Computed values

| Formula | Space group | expt. | Method | Result |
|---|---|---|---|---|
| tetragonal EuSe2 | I4/mcm, no. 140 | a = 6.396, c = 7.859 Å (tetragonal, single crystal, 273 K, single-crystal X-ray diffraction) | vdW-DF3-opt2 | lattice constant a 6.318 Å; lattice constant c 7.556 Å |
| iridarsenite (IrAs2) | - | - | vdW-DF-cx | formation energy -0.5 eV/atom |
| FeSi-type CoSi | - | a = 4.444 Å (B20) | vdW-DF-cx | lattice constant a 4.401 Å |
| cubic Cr3Ir | Pm-3n, no. 223 | Debye temperature = 449 K (A15) | BLYP | longitudinal speed of sound 5.31 km/s; transverse speed of sound 2.83 km/s; Debye temperature 395 K |